Computed values

## trigonal Sn3Ti2S10 [P-3m1]
LDA results
volume per atom: 20.0 Å³ per atom

## orthorhombic MoTaAs2 [Imm2], ε_biax = +2% in the (100) plane
PET-OMAD-S (machine-learned potential) results
volume per atom: 16.8 Å³ per atom

## tetragonal In3PSb2 [I-4m2]
PBEsol results
volume per atom: 31.3 Å³ per atom

## rhombohedral CuCaF6 [R-3], ε_biax = +1.6% in the (0001) plane
PBEsol results
volume per atom: 13.5 Å³ per atom

## orthorhombic SnCu2STe2 [Cmc21]
MACE-MPA-0 (machine-learned potential) results
volume per atom: 26.4 Å³ per atom

## Sr2CuSn3 [Cm]
MACE-MPA-0 (machine-learned potential) results
volume per atom: 28.0 Å³ per atom

## monoclinic MgSbSe2I [C2/m]
vdW-DF results
volume per atom: 31.0 Å³ per atom

## orthorhombic TiTaC2 [Pmmn]
r2SCAN results
volume per atom: 10.6 Å³ per atom

## monoclinic indium niobate (InNbO4) [P21/c]
r2SCAN results
volume per atom: 12.3 Å³ per atom
experimental value: InNbO4 (P2/c): volume 11.96 Å³/atom (diffraction)

## orthorhombic GaB4P4Sb [Imm2]
HSE06 results
volume per atom: 14.3 Å³ per atom

## rhombohedral Ga7P2As3Sb2 [R3m]
r2SCAN results
volume per atom: 23.7 Å³ per atom

## tetragonal CuAg5 [P4/mmm]
EAM (force field) results
volume per atom: 16.4 Å³ per atom

## monoclinic Pd2ScZn2 [C2/m]
LDA results
volume per atom: 15.0 Å³ per atom

## ramsdellite TiO2 [Pnma], +1.2% biaxial strain in the (100) plane
PET-OMAD-S (machine-learned potential) results
volume per atom: 11.5 Å³ per atom
experimental value: unstrained TiO2 (Pnma): volume 11.43 Å³/atom (diffraction)

## cubic BiNi4In4Sb3 [P-43m]
HSE03 results
volume per atom: 20.4 Å³ per atom

## trigonal Zn2Ni2MoTi [P-3m1]
PBEsol results
volume per atom: 12.7 Å³ per atom

## orthorhombic ordered PbSe0.6Te0.4 [Immm], at 4 gigapascals
r2SCAN results
volume per atom: 29.4 Å³ per atom

## trigonal CuPdP2 [P-3m1]
PBEsol results
volume per atom: 14.5 Å³ per atom

## tetragonal PbNa2GeTe4 [I-42m]
PET-MAD-S 1.6 (machine-learned potential) results
volume per atom: 31.2 Å³ per atom

## tetragonal ordered Mg0.5Zn0.5O [P4/nmm], at 2 gigapascals
SevenNet-0 (machine-learned potential) results
volume per atom: 9.8 Å³ per atom

## hexagonal AlZnTi [P-6m2]
r2SCAN results
volume per atom: 15.3 Å³ per atom

## monoclinic Pb3SnS3Se [Cm]
PBEsol results
volume per atom: 25.8 Å³ per atom

## InSb2 [P-3m1]
HSE06 results
volume per atom: 28.9 Å³ per atom

## La2PSb [P4/mmm]
r2SCAN results
volume per atom: 31.8 Å³ per atom

## monoclinic AgLiO2 [C2/m]
MACE-MPA-0 (machine-learned potential) results
volume per atom: 11.3 Å³ per atom

## monoclinic BiLu2AsO8 [C2], ε_biax = -1.2% in the (001) plane
r2SCAN+rVV10 results
volume per atom: 11.8 Å³ per atom

## orthorhombic PdNi2Sc9 [Immm]
PBEsol results
volume per atom: 19.6 Å³ per atom

## tetragonal Al2CS [I-42d]
rMS-RPBEl results
volume per atom: 15.5 Å³ per atom

## orthorhombic AlCd2AsN4 [Pmn21]
r2SCAN results
volume per atom: 12.9 Å³ per atom

## D022 InPd3, at 7.5 gigapascals
r2SCAN results
volume per atom: 15.3 Å³ per atom

## NbW2Mo9 [Immm], +0.75% biaxial strain in the (010) plane
PBEsol results
volume per atom: 15.7 Å³ per atom

## trigonal Au7Pd2 [P-31m]
MS1 results
volume per atom: 16.3 Å³ per atom